Computed values

## IrTiO4 (Cmmm), neutral missing O atom (next to 2 Ir and 1 Ti), 24-site supercell
PBE results
density of states within about 0.4 eV of the Fermi level: 0.443 states/eV per atom

## rutile HfO2 (P42/mnm)
AM05 results
computed smallest direct gap: 3.951 eV
experiment: HfO2 (phase not stated): smallest direct gap = 5.9 eV

## 4H-SnS2
PBEsol+D3(BJ)+SOC results
computed smallest direct gap: 1.351 eV
experiment: SnS2 (P-3m1): smallest direct gap = 2.88 eV (optical measurement)

## chalcopyrite SnZnAs2, (110) face, 8.3 Å thick layer
r2SCAN results
ionization energy: 5.10 eV

## Nb2WMoS8 (Pmm2), Ga substituting for Nb (site 1 of 2), 1 in 8
r2SCAN+D3(BJ) results
lattice constant a: 3.251 Å
lattice constant b: 12.20 Å
lattice constant c: 5.661 Å
mean distance from the doped site to its 6 nearest neighbours: 2.490 Å
change in volume per atom: 0.135 %

## ReMoS4 (Pmma), two-dimensional structure, 2-layer
PBE+D3(BJ) results
work function: 4.43 eV

## NbRuBa2O6 (P4/mmm), N replacing O (next to 2 Nb), 8.33% N-doped
PBE results
remark: doubtful
net spin moment of the cell: 2.843 μB
largest spin moment on one atom: 0.996 μB

## Pb4S2TeSe (Fmm2)
r2SCAN results
formation energy: -0.58 eV per atom

## Sn2InAg5 (Pmm2), Ga replacing Sn (site 2 of 2), 12.5% Ga-doped
PBE results
lattice constant a: 4.850 Å
lattice constant b: 6.412 Å
lattice constant c: 5.265 Å
mean distance from the doped site to its 12 nearest neighbours: 2.982 Å
change in volume per atom: -0.954 %

## Pb3SnSi4C5Ge3 (Pm)
MACE-MPA-0 (machine-learned potential) results
shear modulus (Hill average): 27.04 GPa
Young's modulus (Hill average): 72.16 GPa
highest zone-centre vibration of the computed cell: 615.4 cm⁻¹
energy of mixing from Sn4Si4C5Ge3 and Pb4Si4C5Ge3 in the Pm structure: -14.88 meV/atom
Poisson's ratio (Hill average): 0.334
longitudinal speed of sound in a polycrystal: 4.083 km/s

## MoW3S5Se3 (Cm), Bi replacing Se (site 1 of 3), 1 of 6 replaced
LDA results
remark: doubtful: it includes the strain energy of another functional's geometry
substitution energy: 2.40 eV

## ZrTaN, (100) surface slab, thickness ≈ 8 Å
PBE results
work function: 3.80 eV

## W3GeSi5 (Fmm2), neutral missing Si atom (next to 1 Ge, 4 Si and 5 W), relative to the pure elements, supercell of 27 atoms
PET-MAD-S 1.6 (machine-learned potential) results
formation energy: 1.66 eV

## LaH2, (111) surface slab, ~10 Å thick, outermost H replaced by N
PBEsol results
density of states within about 0.2 eV of the Fermi level: 0.350 states/eV per atom

## GaIn2PAs2 (P3m1)
MACE-MPA-0 (machine-learned potential) results
elastic constant C44: 21.91 GPa
Poisson's ratio (Hill average): 0.313
Vickers hardness (empirical estimate): 3.761 GPa
longitudinal speed of sound in a polycrystal: 4.286 km/s
transverse speed of sound in a polycrystal: 2.238 km/s
elastic Debye temperature: 249.3 K

## tetragonal BaO2
PBEsol results
computed smallest direct gap: 2.096 eV

## GaSb, (110) film, about 9 Å thick, with P for the outermost Sb
PBE results
mean distance to the nearest neighbour: 2.487 Å
height between the outermost atoms: 6.358 Å
distance from a replaced site to the nearest atom of the rest of the film: 2.382 Å

## Pb2SnSiCl12 (C2)
optB88-vdW results
formation energy: -1.28 eV per atom

## WMo3 (R-3m), (0001) surface, 5.4 Å film
PBEsol results
surface energy: 3.54 J/m²

## cubic LiI, (001) face, 14.8 Å thick layer
PBEsol results
mean distance to the nearest neighbour: 2.888 Å
distance between the film's outermost nuclei: 12.02 Å
shortest distance between two atoms: 2.803 Å

## 1T-SnSe2, two-dimensional structure, 3-layer
HSE06@PBE results
computed smallest direct gap: 1.518 eV
experiment: bulk SnSe2 (CdI2 type (C6), P-3m1): smallest direct gap = 1.62 eV (direct transition, optical absorption)

## rutile TiO2 (P42/mnm), (001) face, 8.8 Å thick layer
HSE06 results
electron affinity: 3.24 eV
experiment: TiO2 (rutile, P42/mnm): electron affinity = 4 eV (single crystal, derived from Au barrier height, assuming effective mass 9 m0, Au Schottky barrier)

## rutile MgF2, (100) face, 9.4 Å thick layer
HSE06@PBE results
computed smallest direct gap: 8.712 eV
experiment: bulk MgF2 (P42/mnm): optical gap = 11.8 eV (single crystal, approximate one-photon absorption edge)

## SnO (Pmn21), two-dimensional structure, 2-layer
SCAN results
remark: doubtful
hole mass (harmonic mean over directions): 3.284 m_e

## Sn2CGe (P-4m2), P replacing Ge, 1 of 8 replaced
PBE+D3 results
remark: doubtful: it includes the strain energy of another functional's geometry
substitution energy: -0.50 eV

## GeSnO4 (Cmmm), (100) face, 9.8 Å thick layer
PBE results
ionization energy: 7.72 eV

## Ga2In2AsSb3 (P1), neutral antisite In on the Ga sublattice (next to 1 As and 3 Sb), relative to the pure elements, supercell of 32 atoms
PBEsol results
formation energy: 0.14 eV

## CrNaSSe (R3m), (11-20) face, 7.4 Å thick layer
PBE results
largest spin moment on one atom: 2.743 μB

## Mo2W3Ta (Cm)
optB88-vdW results
remark: doubtful: it includes the strain energy of another functional's geometry
formation energy: -0.07 eV per atom

## Zn5S4Te (Cm), P replacing S (site 2 of 4), 1 of 12 replaced
PET-OMat-S (machine-learned potential) results
substitution energy: 1.62 eV

## B6P (R-3m), (10-11) face, 9.5 Å thick layer
optB88-vdW results
work function: 5.88 eV

## ZrHfBr4Cl4 (P2)
PBE+D3(BJ) results
density: 4.041 g/cm³
mean distance to the nearest neighbour: 2.465 Å
lattice constant a: 6.336 Å
lattice constant b: 7.654 Å
lattice constant c: 6.436 Å
β of the conventional cell: 105.7 °